Simulation summary

Compound; Symmetry; Case; Functional; Remark; Result; experiment
W4SSe7; P3m1, trigonal; -1% biaxial strain in the (0001) plane; PBE+D3(BJ); -; "cell length a 3.227 Å; lattice parameter c 25.49 Å; density 9.536 g cm⁻³; average nearest-neighbor distance 2.507 Å; smallest first-neighbour distance of sulfur 2.416 Å; distance from S to its farthest first-shell neighbor 2.416 Å"; -
In2GaAs3; P3m1, trigonal; +1.5% biaxial strain in the (0001) plane; PBEsol; -; "cell length a 4.268 Å; lattice parameter c 10.23 Å; density 5.391 g cm⁻³; average nearest-neighbor distance 2.557 Å; smallest first-neighbour distance of indium 2.622 Å; distance from In to its farthest first-shell neighbor 2.640 Å"; -
In3GaSe2S2; P3m1, trigonal; -1.5% biaxial strain in the (0001) plane; PBE+D3(BJ); -; "cell length a 3.820 Å; lattice parameter c 16.34 Å; density 5.117 g cm⁻³; average nearest-neighbor distance 2.540 Å; smallest first-neighbour distance of sulfur 2.418 Å; distance from S to its farthest first-shell neighbor 2.521 Å"; -
Na4ZrCO6; C2, monoclinic; -1.5% biaxial strain in the (010) plane; PBE; -; "cell length a 10.97 Å; cell parameter along the b axis 6.128 Å; lattice parameter c 6.210 Å; density 2.768 g cm⁻³; average nearest-neighbor distance 1.826 Å; smallest first-neighbour distance of sodium 2.212 Å"; -
MoFeCo2P2; P-62m, hexagonal; -; PBE; -; "cell length a 5.769 Å; lattice parameter c 7.220 Å; density 7.940 g cm⁻³; average nearest-neighbor distance 2.247 Å; smallest first-neighbour distance of phosphorus 2.179 Å; distance from P to its farthest first-shell neighbor 2.587 Å"; -
lutetium tantalate; P-4m2, tetragonal; at 4.5 GPa; PBEsol; -; "cell length a 3.508 Å; lattice parameter c 5.171 Å; density 10.96 g cm⁻³; average nearest-neighbor distance 2.065 Å; mean distance d_avg of the 4 nearest atoms from the Lu site 2.119 Å"; LuTaO4 (phase not stated) at ambient pressure: density 9.75 g/cm³
Rh3CoO6; Amm2, orthorhombic; -; PBE+U; -; "cell length a 3.094 Å; cell parameter along the b axis 10.08 Å; lattice parameter c 7.151 Å"; -
SrSnHf2O6; P4/mmm; -; PBEsol; -; "cell length a 4.113 Å; lattice parameter c 8.230 Å; density 7.865 g cm⁻³; average nearest-neighbor distance 2.224 Å; smallest first-neighbour distance of hafnium 2.057 Å; distance from Hf to its farthest first-shell neighbor 2.058 Å"; -
Ba2SnTiO6; Amm2, orthorhombic; +0.5% uniaxial strain along [001]; PBEsol; -; "cell length a 8.024 Å; cell parameter along the b axis 5.766 Å; lattice parameter c 5.821 Å; density 6.624 g cm⁻³; average nearest-neighbor distance 2.118 Å; smallest first-neighbour distance of tin 2.044 Å"; -
Li3Ag; Fm-3m, cubic; -; LDA; -; "cell length a 6.233 Å; density 3.530 g cm⁻³; average nearest-neighbor distance 2.699 Å"; a = 6.515 Å (X-ray powder diffraction)
SnHf3O8; P3m1; -0.8% biaxial strain in the (0001) plane; LDA; -; "cell length a 6.221 Å; lattice parameter c 10.34 Å; density 3.747 g cm⁻³; average nearest-neighbor distance 1.915 Å; smallest first-neighbour distance of hafnium 1.907 Å; distance from Hf to its farthest first-shell neighbor 1.925 Å"; -
HfNbV2O8; P2/m, monoclinic; +1.5% biaxial strain in the (001) plane; LDA; -; "cell length a 4.680 Å; cell parameter along the b axis 3.056 Å; lattice parameter c 9.043 Å; density 6.437 g cm⁻³; average nearest-neighbor distance 1.947 Å; smallest first-neighbour distance of hafnium 2.036 Å"; -
WMo2N3; C2/m; +1% biaxial strain in the (001) plane; PBEsol; -; "cell length a 14.87 Å; cell parameter along the b axis 2.857 Å; lattice parameter c 5.647 Å; density 11.56 g cm⁻³; average nearest-neighbor distance 2.163 Å; smallest first-neighbour distance of tungsten 2.156 Å"; -
MnNi2Sn3O9; C2/c, monoclinic; -; PBE+U; -; "cell length a 5.920 Å; cell parameter along the b axis 9.337 Å; lattice parameter c 12.93 Å; ∠(a, c) of the conventional cell 93.60 °"; -
Zr8CN7; C2/m, monoclinic; +3.6% uniaxial strain along [100]; PBE; -; "cell length a 21.16 Å; cell parameter along the b axis 3.378 Å; lattice parameter c 5.604 Å; density 6.994 g cm⁻³; average nearest-neighbor distance 2.287 Å; smallest first-neighbour distance of zirconium 2.283 Å"; -
RuMnO4; Cmmm, orthorhombic; -; PBE; doubtful; "cell length a 6.349 Å; cell parameter along the b axis 6.441 Å; lattice parameter c 2.958 Å; density 6.040 g cm⁻³; average nearest-neighbor distance 1.918 Å"; -
CsKHfF6; P3m1; -1.2% biaxial strain in the (0001) plane; PBEsol; -; "cell length a 6.093 Å; lattice parameter c 4.901 Å; density 4.895 g cm⁻³; average nearest-neighbor distance 2.190 Å; smallest first-neighbour distance of cesium 2.992 Å; distance from Cs to its farthest first-shell neighbor 3.176 Å"; -
Hf9W3CrAs; P63/mmc, hexagonal; -; PBE; -; "cell length a 8.653 Å; lattice parameter c 8.623 Å"; -
PtCoO2; R-3m, rhombohedral; -; PBEsol; -; "cell length a 2.807 Å; lattice parameter c 17.73 Å; density 11.77 g cm⁻³; average nearest-neighbor distance 1.912 Å; smallest first-neighbour distance of cobalt 1.887 Å; distance from Co to its farthest first-shell neighbor 1.887 Å"; a = 2.82, c = 17.8 Å (delafossite)
2H-WSe2; P63/mmc; +0.5% biaxial strain in the (0001) plane; PBE+D3(BJ); -; "cell length a 3.297 Å; lattice parameter c 12.77 Å; density 9.445 g cm⁻³; average nearest-neighbor distance 2.539 Å; smallest first-neighbour distance of tungsten 2.539 Å; distance from W to its farthest first-shell neighbor 2.539 Å"; "unstrained WSe2 (P63/mmc): density 9.32 g/cm³; unstrained WSe2 (hexagonal, P63/mmc): a = 3.28, c = 12.98 Å"
titanium monosilicide; Cmmm, orthorhombic; -; PBE; -; "cell length a 3.657 Å; cell parameter along the b axis 4.189 Å; lattice parameter c 3.811 Å; density 4.320 g cm⁻³; average nearest-neighbor distance 2.641 Å; smallest first-neighbour distance of titanium 2.641 Å"; TiSi (Pnma): density 4.32 g/cm³ (X-ray)
Hf4ZrSe10; -; 2D form; r2SCAN; -; "cell length a 3.780 Å; cell parameter along the b axis 32.68 Å; average nearest-neighbor distance 2.670 Å; geometric thickness (center to center of the outermost atoms) 3.116 Å; smallest first-neighbour distance of hafnium 2.668 Å; distance from Hf to its farthest first-shell neighbor 2.673 Å"; -
Au2In; P63/mmc, hexagonal; -; PBEsol; -; "cell length a 4.744 Å; lattice parameter c 5.731 Å; density 15.12 g cm⁻³; average nearest-neighbor distance 2.781 Å"; -
Ti2Nb5; C2/m, monoclinic; +2% biaxial strain in the (001) plane; PBE; -; "cell length a 19.38 Å; cell parameter along the b axis 4.726 Å; lattice parameter c 2.792 Å; density 7.316 g cm⁻³; average nearest-neighbor distance 2.792 Å; smallest first-neighbour distance of niobium 2.792 Å"; -
SbB7N8; Cm, monoclinic; +1.5% uniaxial strain along [010]; PBE+D3(BJ); -; "cell length a 16.51 Å; cell parameter along the b axis 2.597 Å; lattice parameter c 8.715 Å; density 2.796 g cm⁻³; average nearest-neighbor distance 1.487 Å; smallest first-neighbour distance of boron 1.429 Å"; -
NaLaZr2O6; I-42m, tetragonal; -; PBE; -; "cell length a 5.735 Å; lattice parameter c 8.389 Å; density 5.301 g cm⁻³; average nearest-neighbor distance 2.195 Å; smallest first-neighbour distance of sodium 2.689 Å; distance from Na to its farthest first-shell neighbor 2.867 Å"; -
Co2NiSi6; I4/mmm; -; PBE; -; "cell length a 3.797 Å; lattice parameter c 16.13 Å; density 4.926 g cm⁻³; average nearest-neighbor distance 2.313 Å"; -
Fe6Co; C2/m, monoclinic; -1.5% uniaxial strain along [001]; PBE; -; "cell length a 16.40 Å; cell parameter along the b axis 4.035 Å; lattice parameter c 2.425 Å; density 8.197 g cm⁻³; average nearest-neighbor distance 2.425 Å; smallest first-neighbour distance of cobalt 2.425 Å"; -
HfZrSe4; R-3m, rhombohedral; +3% biaxial strain in the (0001) plane; PBEsol; -; "cell length a 5.096 Å; lattice parameter c 17.61 Å; density 7.367 g cm⁻³; average nearest-neighbor distance 2.643 Å; smallest first-neighbour distance of hafnium 2.624 Å; distance from Hf to its farthest first-shell neighbor 2.955 Å"; -
SnSi3Ge4; Amm2, orthorhombic; -; PBE; -; "cell length a 4.066 Å; cell parameter along the b axis 8.152 Å; lattice parameter c 11.53 Å; density 4.288 g cm⁻³; average nearest-neighbor distance 2.457 Å; smallest first-neighbour distance of tin 2.585 Å"; -
KSnS2; R-3m, rhombohedral; +1% uniaxial strain along [0001]; PBEsol; -; "cell length a 3.927 Å; lattice parameter c 22.34 Å; density 3.705 g cm⁻³; average nearest-neighbor distance 2.835 Å; smallest first-neighbour distance of potassium 3.169 Å; distance from K to its farthest first-shell neighbor 3.169 Å"; unstrained KSnS2 (R-3m): a = 3.67, c = 25.61 Å (diffraction)
LiVNBr; P-6m2, hexagonal; at 4 GPa; PBE+D3(BJ); -; "cell length a 2.988 Å; lattice parameter c 12.18 Å; density 5.355 g cm⁻³; average nearest-neighbor distance 2.176 Å; smallest first-neighbour distance of vanadium 2.086 Å; distance from V to its farthest first-shell neighbor 2.504 Å"; -